First-principles data

At the r2SCAN, Reuss's bound, as under hydrostatic pressure level, α-GeTe (R3m) shows a bulk modulus K of 27 GPa. Measurements on it find a bulk modulus of 36.7 GPa (resonant ultrasound spectroscopy at room temperature).